DFT results

## CuHg2AlS4 (copper mercury aluminum sulfide) [I-4, No. 82]
strained cells' stresses (r²SCAN) results
longitudinal modulus C_L as entered in AMSET: 103 GPa

## KNb6Se8 (potassium niobium selenide) [P-3, No. 147]
r²SCAN+rVV10 results
average volume per atom: 20.6 Å³ per atom

## Li2Ti3O6 (lithium titanium oxide) [Fdd2, No. 43]
r²SCAN+U results
formation energy per atom: -2.98 eV per atom

## CdBeS2 (cadmium beryllium sulfide) [Pna21, No. 33]
phonons at Γ and the response to a field (r²SCAN+rVV10) results
DC dielectric constant specified in the AMSET settings: 8.6
effective PO phonon energy ħω_PO: 40 meV

## Sc3Ga5O12 (scandium gallium oxide) [Pm, No. 6], temperature: 300
Boltzmann equation in r²SCAN results
mean phonon thermal conductivity at 300 K calculated with the r2SCAN functional: 12.56 W m-1 K-1
lowest directional κ_L at 300 K (r2SCAN, phonon BTE): 7.84 W m-1 K-1
r2SCAN Boltzmann-transport lattice thermal conductivity anisotropy (highest/lowest direction) at 300 K: 2.45
mode-averaged phonon linewidth normalized by frequency at 300 K with the r2SCAN meta-GGA: 1.3 %
coherence fraction κ_C/(κ_P + κ_C) at 300 K from r2SCAN BTE calculations: 3.81 %

## MgBe2Te3 (magnesium beryllium telluride) [Imm2, No. 44]
r²SCAN+rVV10 results
ρ: 4.58 g/cm3
signed distance to the hull of all other phases (positive above): 43 meV per atom
atomization energy per atom: 3.46 eV per atom

## Cr2VO6 (chromium vanadium oxide) [P42/mnm, No. 136]
r²SCAN results
average volume per atom: 9.6 Å³ per atom

## Y2ScN3 (yttrium scandium nitride) [P-3m1, No. 164]
strained cells' levels (r²SCAN, without spin-orbit coupling) results
hole deformation potential Ξ_h: 3.3 eV

## CsCr2Te4 (cesium chromium telluride) [P2/m, No. 10]
r²SCAN results
B_0: 25 GPa

## spinel Sc2ZnS4
HSE results
magnetic moment: 0.00 μB/atom

## LuBiSe2 (lutetium bismuth selenide) [R-3m, No. 166]
r²SCAN+rVV10 results
magnetic moment: 0.00 μB/atom

## W-Mo compound WMo [Fd-3m, No. 227]
the Boltzmann equation for a metal (r²SCAN, scaled by Ziman's formula, with PBEsol's spin-orbit correction) results
ρ_ph(77 K) from Ziman's resistivity formula: 0.81 μΩ cm

## Hf5Si3 (hafnium silicide) [P63/mcm, No. 193]
r²SCAN results
ρ: 11.06 g/cm3
signed distance to the hull of all other phases (positive above): 38 meV per atom
atomization energy per atom: 6.51 eV per atom
electronic density of states at the Fermi level N(E_F): 0.36 per eV per atom
lab value: density 10.83 g/cm³ (Mn5Si3 type)

## InAsO4 [Cmcm]
HSE results
average volume per atom: 13.2 Å³ per atom

## scheelite-type lead molybdenum oxide
G0W0 with spin-orbit coupling results
theoretical energy gap: 4.25 eV

## La-U-Tc compound La2UTc2 [P4/mbm, No. 127]
r²SCAN+rVV10 results
ρ: 10.34 g/cm3
signed distance to the hull of all other phases (positive above): 213 meV per atom
atomization energy per atom: 5.49 eV per atom
electronic density of states at the Fermi level N(E_F): 1.02 per eV per atom

## LaNi2Si [Cmcm]
r²SCAN results
bandwidth of hyperbolic dispersion: 0.00 eV
CIELAB chroma C*_ab: 6
CIELAB L*: 78
color coordinate a*: -3
b* value: 5
minimum ħω_p over polarizations: 3.18 eV

## YNiSb (yttrium nickel antimonide) [F-43m, No. 216]
r²SCAN results
formation energy per atom: -0.99 eV per atom

## wolframite nickel tungsten oxide
r²SCAN+U, Reuss's bound at 300 K results
Reuss bound on the bulk modulus at T = 300 K calculated with r²SCAN+U: 166.1 GPa
lab value: bulk modulus 137 GPa (monoclinic wolframite, powder, high-pressure synchrotron XRD)

## Sc2SbS [Pnma]
r²SCAN, with independent particles results
optical constant k of the film at 365 nm: 1.84
refractive index n of the film at 365 nm: 2.67

## ZnSrOTe [Cmcm, No. 63]
r²SCAN results
shear modulus: 29 GPa
E: 73 GPa

## Y-Au-In compound Y2AuIn [Fm-3m, No. 225]
r²SCAN+rVV10 results
magnetic moment: 0.00 μB/atom

## GaAl3N4 (gallium aluminum nitride) [Pmn21, No. 31]
an optimally tuned hybrid with spin-orbit coupling results
theoretical energy gap: 5.70 eV
lab value: Al0.75Ga0.25N (alloy, wurtzite, P63mc): band gap 5.25 eV (film, 300 K, deep-UV photoluminescence)

## strontium metaborate [Pbcn, No. 60]
r²SCAN results
aa component of the lattice thermal conductivity tensor at 300 K (BTE with r2SCAN force constants): 2.44 W m-1 K-1
lattice thermal conductivity along the b axis at 300 K (BTE, r2SCAN): 9.36 W m-1 K-1
r2SCAN BTE lattice thermal conductivity along c at 300 K: 2.11 W m-1 K-1
MFP below which phonons contribute 50% of κ_lat at 300 K (r²SCAN, BTE): 6.7 nm
average lattice thermal conductivity κ_L at 300 K without isotope scattering (Boltzmann transport equation, r2SCAN): 4.89 W m-1 K-1
relative weight of four-phonon processes in the scattering of heat-conducting phonons at 300 K (r2SCAN Boltzmann transport): 23.6 %

## molybdenum(III) chloride [P63/mcm, No. 193]
r²SCAN+U+rVV10 results
B_0: 15 GPa

## Na2CuO2 (sodium copper oxide) [Cmc21, No. 36]
r²SCAN results
shear modulus: 28 GPa
E: 74 GPa

## Ga2GeTe [I-42d], (110) surface
r²SCAN results
γ_surf: 0.59 J/m^2

## divanadium nitride (01-11) surface [P-3m1, No. 164]
r²SCAN results
γ_surf: 2.02 J/m^2

## SrIrIn5 [P4/mmm], (101) surface
r²SCAN results
γ_surf: 0.82 J/m^2

## LiSm2OsO6 [P21/c]
r²SCAN results
remark: 4f moments left out
largest atom-resolved magnetic moment: 1.34 μ_B
spontaneous magnetization: 0.00 T
energy gain of the FM state over the most stable alternative spin configuration: -20 meV per magnetic atom

## LiNi4Si (lithium nickel silicide) [Cmmm, No. 65]
r²SCAN results
ρ: 7.26 g/cm3
signed distance to the hull of all other phases (positive above): 47 meV per atom
atomization energy per atom: 4.40 eV per atom
electronic density of states at the Fermi level N(E_F): 0.51 per eV per atom

## FeAlTiO5 (iron aluminum titanium oxide) [Cmc21, No. 36]
r²SCAN+U results
theoretical energy gap: 2.66 eV